DFT results

We ran r2SCAN on Ta₂K₄Sb₂O₁₁N (Amm2) (pair in the close arrangement) (remark: doubtful: it includes the strain energy of another functional's geometry) and found that its binding energy Eb of the defect pair (negative for attraction) is -0.663 eV.

We ran BLYP on CaMgCdS3 (P-62m) and found that its computed bandgap is 1.54 eV.

When B20 NiSi (001) (9.0 Å thick film) is calculated with r2SCAN (remark: doubtful: it includes the strain energy of another functional's geometry), the γ_surf is 1.00 J m-2.

We ran PBEsol on CaF₂ (001) (Pnma) (7.0 Å thick film) and found that its γ_surf is 0.49 J m-2. In the lab, CaF2 (phase not stated) shows a surface energy of 0.45 J/m² (78 K).

When ordered PbTe₀.₅S₀.₅ (P4/mmm) is calculated with PET-OMat-S (machine-learned potential), the atomic volume is 31.5 Å^3/atom.

We ran HSE06@PBE on a sheet of HfSSe (P3m1) (2 layers) (remark: doubtful) and found that its IP is 6.17 eV.

When a Cu-on-Ni substitution (Cu_Ni) in AlNi (R-3m) (biaxial ε∥ = +1.6% in (0001) ({111} in cubic indices), 1/16 substitution) is calculated with r2SCAN+rVV10, the density of states within about 0.4 eV of the Fermi energy is 0.436 states/eV per atom.

We ran HSE06@PBE on a sheet of 3R-MoS2 (R3m) (3 layers) (remark: doubtful) and found that its IP is 5.49 eV. Experiment gives MoS2 (2H monolayer, P63/mmc) an ionisation energy of 6.02 eV (monolayer, UPS).

We ran PBEsol on a neutral Ti-on-Si antisite defect (Ti_Si) (site 2 of 2) in TiSi₃O₈ (Cmmm) (24 atoms per supercell) and found that its avg. 1NN radial relaxation around the defect (+ outward, − inward) is 0.109 Å and its max. displacement of host atoms is 0.161 Å.

We ran TPSS on ordered In₀.₅Al₀.₅N (11-20) (P3m1) (9.8 Å thick film) and found that its IP is 5.13 eV.

When a neutral Sn vacancy (site 2 of 2) in HgZn2Sn3P6 (P-4m2) (24-atom cell) is calculated with PBE, the maximum spin magnetic moment on a single atom is 0.000 μ_B.

We ran LDA on the (010) surface of Ti3Cr3S (Cm) (7.6 Å film) (remark: doubtful) and found that its mean NN distance is 2.262 Å, its vertical distance between the film's topmost and bottommost nuclei is 6.626 Å and its min. internuclear distance is 2.112 Å.

We ran r2SCAN+SOC on Cu₂Th (10-11) (P6/mmm) (10.1 Å thick film) and found that its WF is 3.19 eV.

When NiTiGe (Pnma) is calculated with MACE-MPA-0 (machine-learned potential), the ΔHf is -0.68 eV atom⁻¹.

We ran PET-OMat-S (machine-learned potential) on a neutral P vacancy (V_P) in NbP (I4₁md) (supercell of 36 atoms, under niobium-rich conditions) and found that its energy of formation is 2.02 eV.

When PtNi (10-10) (R-3m) (4.7 Å thick film) is calculated with MEAM (force field), the γ_surf is 1.77 J m-2.